Calculated properties

marcasite-type osmium diphosphide, +1% strain applied along the [100] axis by DFT (PBEsol) (remark: doubtful) => mean electronic relative permittivity 18.02, long-wavelength refractive index (mean over directions) 4.245
GdScTe<sub>2</sub> (space group No. 166), +0.8% strain applied along the [1-100] axis by DFT (r2SCAN) => mean Fermi velocity 4.628 10⁵ m/s, largest spin moment on one atom 6.840 μB
FeRhNiAl (space group No. 47) by DFT (PBE) => net moment 0.93 μB/atom
HfZr<sub>3</sub>S<sub>8</sub> (space group No. 6) by DFT (PBEsol) => mean distance from the S site to its first shell of neighbours 2.604 Å
Ni5Ga3 (space group Cmmm), +1% uniaxial strain along [100] by WC => calculated band gap 0.00 eV
SrV<sub>2</sub>C<sub>2</sub> (space group No. 99), ferromagnetic configuration by DFT (r2SCAN) => density of states within about 0.4 eV of the Fermi level 0.518 states/eV per atom, spin polarisation near the Fermi level 12.33 %, largest spin moment on one atom 0.599 μB
In3AsSb2 (space group P3m1) by DFT (PBEsol) => volume 32.5 Å³/atom
scandium(III) selenide (Sc<sub>2</sub>Se<sub>3</sub>) (space group No. 62), +2% (100) biaxial strain by DFT (r2SCAN) => volume 21.9 Å³/atom
CoPt2NiGe4 (space group Pm), +1.6% uniaxial strain along [100] by DFT (r2SCAN) => volume 14.8 Å³/atom
Hf<sub>3</sub>WTi<sub>2</sub>N<sub>6</sub> (space group No. 12), with the lattice vectors of Hf<sub>3</sub>ZrTi<sub>2</sub>N<sub>6</sub> by DFT (LDA) => density of states within about 0.4 eV of the Fermi level 0.444 states/eV per atom
SmHfSi (space group No. 139) by DFT (r2SCAN) => density of states within about 0.2 eV of the Fermi level 1.681 states/eV per atom, spin polarisation near the Fermi level 74.29 %, largest spin moment on one atom 5.671 μB
Ga<sub>2</sub>Al<sub>3</sub>P<sub>4</sub>As (space group No. 160) by DFT (PBEsol) => lowest optical phonon at the zone centre (negative if imaginary) 54.83 cm⁻¹, mean electronic relative permittivity 9.527, long-wavelength refractive index (mean over directions) 3.087, birefringence (extraordinary less ordinary index) -0.004
BaCuV<sub>2</sub>F<sub>11</sub> (space group No. 87) by PBE+U => energy of formation -2.97 eV/atom
HfTiN<sub>2</sub> (space group No. 123) by PET-OMat-S (machine-learned potential) => shear modulus (Hill average) 141.1 GPa, Young's modulus (Hill average) 358.7 GPa, elastic constant C11 443.4 GPa, elastic constant C12 208.1 GPa, elastic constant C13 130.1 GPa, elastic constant C33 526.5 GPa
Sn<sub>3</sub>PbGe<sub>4</sub>Si<sub>4</sub> (space group No. 8), -0.5% strain applied along the [010] axis by DFT (PBEsol) => density of states within about 0.4 eV of the Fermi level 0.069 states/eV per atom, energy relative to the unstrained cell 0.218 meV/atom, uniaxial stress, positive in tension -0.481 GPa
AgLaNb<sub>2</sub>O<sub>7</sub> (space group No. 119), at p = 5 GPa by PET-MAD-S 1.6 (machine-learned potential) => volume 14.0 Å³/atom; vs experiment: AgLaNb2O7 (I41/acd) at ambient pressure: volume 14.63 Å³/atom (diffraction)